Simulation summary

crystal & space group & functional & remark & result & experiment \\
\hline
copper(II) chloride & C2/c & r²SCAN+rVV10 & - & largest atomic moment 0.58 μB; magnetisation 0.00 T; lead of parallel spins over the best other order -4 meV per magnetic atom & CuCl2 (monoclinic layered, C2/m): ordered moment 0.5 μB (for Cu, 2 K, neutron powder diffraction) \\
FeAlBr6 & R3 & r²SCAN+rVV10 & - & largest atomic moment 3.91 μB; magnetisation 0.00 T; lead of parallel spins over the best other order -11 meV per magnetic atom & - \\
Ru$_{7}$Ti$_{2}$Sc$_{2}$As$_{6}$ & Fmmm & r2SCAN & the magnetic order is undecided & largest atomic moment 0.16 μB; magnetisation 0.06 T; size of the spin polarisation at Fermi level 5 %; lead of parallel spins over the best other order 1 meV per magnetic atom & - \\
ScCu$_{3}$Rb$_{2}$F$_{12}$ & P1 & r2SCAN & the magnetic order is undecided & largest atomic moment 1.07 μB; magnetisation 0.05 T; size of the spin polarisation at Fermi level 47 %; lead of parallel spins over the best other order -9 meV per magnetic atom & - \\
AgMnTiBr6 & P312 & r²SCAN+U+rVV10 & the magnetic order is undecided & largest atomic moment 4.54 μB; magnetisation 0.00 T; lead of parallel spins over the best other order 0.0 meV per magnetic atom & - \\
Cr$_{4}$Cu$_{3}$CaO$_{12}$ & Im$\bar{3}$ & r2SCAN & - & largest atomic moment 1.96 μB; magnetisation 0.00 T; size of the spin polarisation at Fermi level 0.0 %; lead of parallel spins over the best other order -60 meV per magnetic atom & - \\
iron vanadate-II & - & r²SCAN+U+rVV10 & - & largest atomic moment 3.99 μB; magnetisation 0.00 T; lead of parallel spins over the best other order -23 meV per magnetic atom & FeVO4 (P-1): ordered moment 4.51 μB (for Fe, the largest of three sites, along the ellipse's major axis, at 2 K, by neutron diffraction) \\
PtNi$_{3}$B & Pm$\bar{3}$m & r2SCAN & - & largest atomic moment 0.23 μB; magnetisation 0.18 T; size of the spin polarisation at Fermi level 18 %; lead of parallel spins over the best other order 2.1 meV per magnetic atom & - \\